Simulation summary

* silver ditungstate (P-1): HSE06 computed band gap 2.86 eV
* Al2CuAgTe4 (I-4): DD-RSH-CAM with spin-orbit coupling computed band gap 2.31 eV
* Ta3TlO9 (P2_1/m): HSE06 computed band gap 3.10 eV
* orthorhombic GeS (Pnma): HSE06 with spin-orbit coupling computed band gap 1.71 eV; vs measured: band gap = 1.65 eV
* GaPt12Mn3 (P4/mmm): r²SCAN computed band gap 0.00 eV
* Ta3LuO9 (P2_1), no spin: r²SCAN computed band gap 3.97 eV
* Au3Lu3Sb4 (I-43d): HSE06 computed band gap 1.00 eV
* GaLa2N3 (C2/c): G0W0 with spin-orbit coupling computed band gap 2.61 eV
* hexagonal yttrium oxide sulfide: r2SCAN0 computed band gap 5.10 eV; vs measured: band gap = 4.8 eV
* GaIn3O6 (R-3): TASK computed band gap 3.05 eV
* Ba2AsI (R-3m): HSE06 computed band gap 1.81 eV
* GaY2S (Cmcm): r2SCAN+rVV10 computed band gap 0.00 eV
* Al4PbBaO8 (Imm2): HSE06 computed band gap 5.65 eV
* AlSiTe (R-3m): HSE06 computed band gap 1.66 eV
* Cu2MnSiS4 (Pmn21): HSE06 computed band gap 2.87 eV
* ScBiBa2O6 (Fm-3m): r2SCANh computed band gap 3.38 eV
* MoLu2O6 (C2/c): HSE06 computed band gap 3.45 eV
* Ca2AsBr (R-3m): HSE06 computed band gap 2.13 eV
* Ba2OTe (P4/nmm): DD-RSH-CAM with spin-orbit coupling computed band gap 2.83 eV; vs measured: optical gap = 3.0 eV (approximate value)
* FeAgCl5 (C2/c): HSE06 computed band gap 1.02 eV
* Cs5Te3 (I4/m): HSEsol computed band gap 1.23 eV
* delafossite copper indium oxide (R-3m): DD-r2SCANH with spin-orbit coupling computed band gap 2.23 eV
* GaTi4C2 (Cmcm): r²SCAN computed band gap 0.00 eV
* cesium trivanadate (P2_1/m): HSE06 computed band gap 3.47 eV